Computed values

formula & symmetry & case & functional & remark & result \\
\hline
Rh3B & Cmcm, #63 & - & r²SCAN & - & formation energy from the elements -0.22 eV per atom \\
Cs2CuP & Cmcm, #63 & - & r²SCAN & - & average volume per atom 33.0 Å³ per atom \\
Hf3GeO8 & P2 & - & PBE & - & average volume per atom 11.7 Å³ per atom \\
Li2FeO3 & Cc, #9 & - & PBE+U & - & formation energy from the elements -1.86 eV per atom \\
EuReB4 & Cmmm, #65 & - & PBEsol & - & ΔE(f → empty bands) in the Hubbard-I limit 6.1 eV \\
RhTl & P6_3/mmc, #194 & - & r²SCAN & - & crystallographic density D_x 12.18 g/cc; cohesive energy (E_coh) 3.58 eV per atom; electronic DOS g(E_F) 0.63 per eV per atom \\
marcasite LiO2 & Pnnm & pH: 7 & a Pourbaix diagram (r2SCAN, with tabulated energies of ions and oxides) & - & Pourbaix decomposition energy at pH 7 and 1.23 V 0.50 eV per atom; dissolved plus gaseous atom fraction on an O- and H-free basis (pH = 7, E = 1.23 V) 100 %; volume ratio of oxygen-containing solid products to the parent phase at pH 7 and 1.23 V 0.0 \\
Lu2Hf3O9 & Cm & - & PBE & - & net spin moment 0.00 μB/atom \\
BaRh2B2C & I4/mmm, #139 & - & PBE & - & calculated energy band gap 0.00 eV \\
AgSnF8 & Cm, #8 & - & PBE & - & formation energy from the elements -1.56 eV per atom \\
Ac2MnPtO6 & Fm-3m, #225 & - & r2SCAN+U & - & average volume per atom 13.2 Å³ per atom \\
Zr3C2N & P63/mmc & - & r²SCAN & - & bulk elastic modulus 233 GPa \\
LiHCl2 & P-42_1m, #113 & - & r2SCAN+rVV10 & - & average volume per atom 17.8 Å³ per atom \\
K3Cu3AuF12 & C2/c & - & r²SCAN & - & crystallographic density D_x 4.34 g/cc; cohesive energy (E_coh) 3.58 eV per atom \\
ScTiFe2Co4 & P4/mmm, #123 & - & r²SCAN & - & average volume per atom 12.8 Å³ per atom \\
NiSi2P3 & Imm2, #44 & - & PBE & - & average volume per atom 17.5 Å³ per atom \\
LaPtIn2 & Cmcm & - & PBE & - & net spin moment 0.00 μB/atom \\
Zr2CuAl3 & P63/mmc & - & r²SCAN & - & formation energy from the elements -0.56 eV per atom \\
Cu2ZnB2S5 & C2, #5 & - & HSEsol & - & average volume per atom 14.8 Å³ per atom \\
Fe6Rh2N & I4/mmm, #139 & - & r²SCAN & - & average volume per atom 12.1 Å³ per atom \\
PbMnTeO6 & P312, #149 & - & r²SCAN & - & average volume per atom 13.6 Å³ per atom \\
MoSCl & F-43m, #216 & - & r²SCAN & - & average volume per atom 19.4 Å³ per atom \\
ZrSi2-type TiGe2 & - & - & PBE & - & formation energy from the elements -0.41 eV per atom \\
TcP2O7 & Pa-3, #205 & - & a study of an altermagnet's splitting in HSE06 (with r2SCAN's k-mesh correction) & from a coarse k-mesh & mean altermagnetic spin-splitting energy calculated with the HSE06 hybrid functional 0.008 eV \\